First-principles data

- sulfur (S) [P3_121]: PBE calculated minimum direct band gap 2.150 eV
- indium nitride (InN), (11-20)-plane biaxial strain: -1.5%: r²SCAN (remark: doubtful: the gap is so narrow that the bands may be crossed or inverted) calculated minimum direct band gap 0.090 eV [observed: unstrained InN (P63mc): band gap 0.7 eV (photoluminescence)]
- Li4OI2, 2D form: PBEsol calculated minimum direct band gap 4.592 eV
- Ge5SiN8 [R-3m]: r²SCAN calculated minimum direct band gap 2.554 eV
- NbNaSe2 [P6_3/mmc], (0001)-plane biaxial strain: -2.4%: PBE0@PBE calculated minimum direct band gap 2.313 eV
- HfZr3O8 [Amm2], uniaxial strain ∥ [100]: -3%: HSE06@PBE calculated minimum direct band gap 6.163 eV
- YGaAlN3 [Imm2]: PBE calculated minimum direct band gap 1.349 eV
- Al2GaInN4 [P3m1]: HSE06@PBE calculated minimum direct band gap 2.414 eV
- β-Si3N4 [P63/m], -2% uniaxial strain along [1-100]: PBE calculated minimum direct band gap 4.402 eV [observed: unstrained Si3N4 (c (cubic), Fd-3m): band gap 4.8 eV]
- Hf2SrBaO6 [P4/mmm], under uniaxial strain of +2% in the [001] direction, other dimensions fixed: PBEsol calculated minimum direct band gap 3.894 eV
- Y5InN6 [C2/m], on the lattice of Sc5InN6: PW91 calculated minimum direct band gap 0.846 eV
- W2SSeTe2 [P3m1], +3% biaxial strain in the (0001) plane: GLLB-SC calculated minimum direct band gap 0.804 eV
- zinc silicon nitride (ZnSiN2) [R3m], (0001)-plane biaxial strain: -2.4%: PBEsol calculated minimum direct band gap 0.846 eV
- CaK2C2O6 [R-3m], (0001)-plane biaxial strain: -1.5%: LDA calculated minimum direct band gap 4.293 eV
- SnBr2 [Pnma], -3.6% biaxial strain in the (001) plane, other dimensions held: HSE06@PBE calculated minimum direct band gap 2.956 eV [observed: unstrained SnBr2 (Pnma): band gap 3.4 eV]
- lanthanum yttrium oxide (LaYO3) [P3m1], uniaxial strain ∥ [11-20]: +3%: GW (G0W0 from PBE) calculated minimum direct band gap 5.881 eV
- SrPbTi2O6 [P4/mmm], +2% biaxial strain in the (001) plane, other dimensions held: HSE03 calculated minimum direct band gap 3.112 eV
- rutile-type ZrO2 [P42/mnm]: GW (G0W0 from PBEsol) calculated minimum direct band gap 5.106 eV [observed: ZrO2 (monoclinic, P21/c): smallest direct gap 5.3 eV (electron energy loss spectroscopy)]
- rutile (titanium dioxide): PBEsol calculated minimum direct band gap 1.822 eV [observed: smallest direct gap 3.2 eV (rutile)]
- Zr2Hf3S10, 2D form, uniaxial strain εxx = +1%, x ∥ shortest lattice vector: PBEsol calculated minimum direct band gap 1.078 eV
- BiAs5Se2Te7, 2D form: HSE06 calculated minimum direct band gap 0.998 eV
- Hf2ScKO6 [Amm2]: PBE calculated minimum direct band gap 3.668 eV
- In2SeS [P-6m2]: PBE+D3(BJ) calculated minimum direct band gap 0.450 eV
- HfZrTi2O8 [Cm], +3.38% shear strain between [010] and [100]: PBE0 calculated minimum direct band gap 5.347 eV